Calculated properties

| crystal | space group | theory | result | observed |
|---|---|---|---|---|
| Bi2VO5 | I4mm | r2SCAN+U+rVV10 | formation energy -1.77 eV per atom | - |
| V11Ga5 | I422 | DFT (PBE) | shear modulus 42 GPa; Young's modulus 117 GPa | - |
| KIn3Br4 | Pm-3m | HSE06 hybrid DFT | calculated band gap 1.56 eV | - |
| tetragonal K2PtBr6 | I4/m | HSE06 hybrid DFT | calculated least direct gap 2.37 eV | - |
| monoclinic KAs2Te | C2/c | HSE06 hybrid DFT | calculated least direct gap 1.52 eV | - |
| trigonal Ni2P2O7 | P-31m | HISS | calculated band gap by HISS 6.66 eV; calculated excess of the least direct gap over the band gap by HISS 0.05 eV | - |
| tetragonal RbCrF3 perovskite | - | PET-OMat, Reuss's bound at 300 K (on a structure that the potential relaxed and DFT didn't) | Reuss bulk modulus at 300 K by a learned potential 30 GPa | - |
| trigonal AgSbP2S6 | P-31c | r2SCAN+rVV10 | formation energy -0.29 eV per atom | - |
| monoclinic K2TaNbSe6 | Cm | r2SCAN meta-GGA | volume 28.4 Å³ per atom | - |
| chalcopyrite CuAlSe2 | - | HSE06, on r2SCAN's cells | HSE06 gap's slope with pressure 65.5 meV per GPa | - |
| triclinic Mg4TiSi3O12 | P1 | HSE06 hybrid DFT | formation energy -2.94 eV per atom | - |
| trigonal Sm2Rh11 | P-3m1 | DFT (PBE) | bulk modulus 177 GPa | - |
| TlNbO3 | Ima2 | r2SCAN meta-GGA | density 7.50 g/cm³; cohesive energy 5.73 eV/atom | - |
| beta-MnO2 | - | r2SCAN+U | density 5.21 g/cm³ | density 5.03 g/cm³ (β) |
| rhombohedral KPdGe2 | R-3m | r2SCAN+rVV10 | volume 23.6 Å³ per atom | - |
| rhombohedral MnMoI6 | R3 | r2SCAN+U+rVV10 | volume 35.3 Å³ per atom | - |
| Ti2Tc | I4/mmm | r2SCAN meta-GGA | net magnetic moment 0.41 μB per atom | - |
| rhombohedral NaFeF3 | R-3 | DFT (PBE) | largest atomic moment 3.32 μB; magnetisation 0.00 T; lead of parallel spins over the best other order -3 meV per magnetic atom | NaFeF3 (Pnma): ordered moment 4.246 μB (for Fe, 2 K, neutron powder diffraction) |
| orthorhombic Ni3O4 | Imma | r2SCAN+U+rVV10 | net magnetic moment 0.00 μB per atom | - |
| CuBr | P4/nmm | r2SCAN meta-GGA | calculated band gap 1.43 eV | CuBr (cubic, F-43m): band gap 2.94 eV (293 K) |
| hexagonal LiAg3Bi2O6 | P6_322 | r2SCAN meta-GGA | electronic permittivity by r2SCAN 6.60 | - |
| cubic NaCr2O4 | Fd-3m | r2SCAN meta-GGA | volume 10.9 Å³ per atom | - |
| orthorhombic LiO3 | Imm2 | r2SCAN meta-GGA | density 2.35 g/cm³; energy above competing phases 118 meV/atom; cohesive energy 3.18 eV/atom | - |
| hexagonal KAgSe | P6_3/mmc | r2SCAN+rVV10 | density 4.73 g/cm³; energy above competing phases -20 meV/atom; cohesive energy 3.07 eV/atom | KAgSe (PbFCl type, P4/nmm): density 4.84 g/cm³ (X-ray density, X-ray diffraction) |
| orthorhombic BaGdCuSe3 | Cmcm | DFT (PBE) | largest atomic moment 6.88 μB; magnetisation 0.00 T; lead of parallel spins over the best other order -4 meV per magnetic atom | - |
| monoclinic NOCl | Cm | HSE06+D3 | volume 19.5 Å³ per atom | - |
| molybdomenite (PbSeO3) | - | r2SCAN meta-GGA | electronic permittivity by r2SCAN 4.43 | - |
| monoclinic Na6Si2O7 | C2 | r2SCAN meta-GGA | formation energy -2.33 eV per atom | Na6Si2O7 (phase not stated): formation enthalpy -3632 kJ/mol (298 K) |
| L12 Pt3Ga | - | DFT (PBE) | density 17.75 g/cm³; energy above competing phases 15 meV/atom; cohesive energy 5.24 eV/atom; states at Fermi level 0.74 per eV per atom | - |
| orthorhombic MnPtGa | Ima2 | r2SCAN meta-GGA | net magnetic moment 1.34 μB per atom | MnPtGa (Ni2In type, P63/mmc): saturation moment per atom 0.8767 μB (powder, 4 K, VSM magnetometry) |
| tetragonal Mn7Be4Si10 | I4/mmm | DFT (PBEsol) | density 5.29 g/cm³; states at Fermi level 0.19 per eV per atom | - |
| scheelite-type NaBiMo2O8 | I-4 | r2SCANh | calculated least direct gap 4.15 eV; density 5.83 g/cm³; energy above competing phases -31 meV/atom | density 5.713 g/cm³ (scheelite-type, single crystal, calculated from X-ray cell) |